First-principles data

PtIn$_2$GeO$_6$ (space group R3) | r2SCAN | formation energy from the elements -1.25 eV atom⁻¹
In$_4$BiAs$_2$Sb (space group P$\bar{4}$m2) | MACE-MPA-0 (machine-learned potential) | formation energy from the elements -0.12 eV atom⁻¹
NaSb (space group P21/c) | revTPSS (remark: doubtful: it includes the strain energy of another functional's geometry) | formation energy from the elements -0.37 eV atom⁻¹ [expt.: formation enthalpy -66.11 kJ/mol (selected value of Hultgren et al.)]
Fe2NiB3 (space group R32) | PET-OMat-S (machine-learned potential) | formation energy from the elements -0.06 eV atom⁻¹
C$_{14}$H$_{14}$N$_4$S$_6$ (space group P$\bar{1}$) | HSE06+D3(BJ) (remark: doubtful: it includes the strain energy of another functional's geometry) | formation energy from the elements -0.02 eV atom⁻¹
Sc$_2$Nb$_2$O$_7$ (space group Fd$\bar{3}$m) | r2SCAN | formation energy from the elements -3.21 eV atom⁻¹
RbTaI$_6$ (space group R$\bar{3}$m) | LDA (remark: doubtful: it includes the strain energy of another functional's geometry) | formation energy from the elements -1.01 eV atom⁻¹
CoNi$_7$Si$_2$ (space group I4/mmm) | MS0 (remark: not the ground state; doubtful: it includes the strain energy of another functional's geometry) | formation energy from the elements -0.14 eV atom⁻¹
CuOBr (space group Pna2$_1$) | r2SCAN (remark: doubtful: it includes the strain energy of another functional's geometry) | formation energy from the elements -0.46 eV atom⁻¹
YLiGa (space group C2/m) | AM05 (remark: doubtful: it includes the strain energy of another functional's geometry) | formation energy from the elements -0.39 eV atom⁻¹
CdInAlSe$_4$ (space group I$\bar{4}$) | r2SCAN | formation energy from the elements -0.86 eV atom⁻¹
C$_5$H$_3$Cl$_2$HgI$_2$As (space group C2/c) | rVV10 | formation energy from the elements -0.12 eV atom⁻¹